Computed values

Mn4O9Re2 (P-3c1); PBE+U; volume: 11.7 Å³/atom
ordered ZrSe0.5Te1.5 (P3m1), -1.2% axial strain in the [1-100] direction; rVV10; volume: 30.2 Å³/atom
wurtzite indium antimonide; PBE; volume: 36.5 Å³/atom; vs lab value: InSb (F-43m): volume 33.85 Å³/atom (diffraction)
AuF4K2 (C2/m), P2/c symmetry prior to optimization; SevenNet-0 (machine-learned potential); volume: 18.6 Å³/atom
CeNi4Zr (F-43m), -2% (001) biaxial strain; PET-OMat-S (machine-learned potential); volume: 14.6 Å³/atom
Fe5Pt3Ni2 (P4/mmm), -0.75% uniaxial strain along [100]; PBEsol; volume: 12.5 Å³/atom
Ge4PbSi3 (P3m1), -1.5% (0001) biaxial strain; PBEsol; volume: 22.9 Å³/atom
AlGaMgO4 (R3m); SevenNet-0 (machine-learned potential); volume: 10.5 Å³/atom
α-quartz silica; PET-MAD-S 1.6 (machine-learned potential); volume: 12.6 Å³/atom; vs lab value: volume 12.56 Å³/atom (diffraction)
ordered W0.5Mo0.5S2 (R3m), +1.5% axial strain in the [1-100] direction; GFN1-xTB (tight binding) (remark: doubtful: it relaxed to a cell whose proportions differ from the given one's by over 8%); volume: 17.3 Å³/atom
AgRu (R-3m); PBE; volume: 15.7 Å³/atom
AlAs4B3 (P-43m); r2SCAN; volume: 16.0 Å³/atom
NiSi2 (nickel disilicide) (I4/mcm), +2.4% (001) biaxial strain; rVV10; volume: 13.3 Å³/atom; vs lab value: unstrained NiSi2 (Fm-3m): volume 13.17 Å³/atom (diffraction)
Ca4Bi2O (I4/mmm), -1.5% uniaxial strain along [001]; PBE+D3(BJ); volume: 26.0 Å³/atom
Se (selenium) (P3121); PBEsol+D4; volume: 22.9 Å³/atom; vs lab value: volume 27.10 Å³/atom (diffraction)
MoReS3Te (P3m1), -0.5% biaxial strain in the (0001) plane; PBE+D3(BJ); volume: 18.3 Å³/atom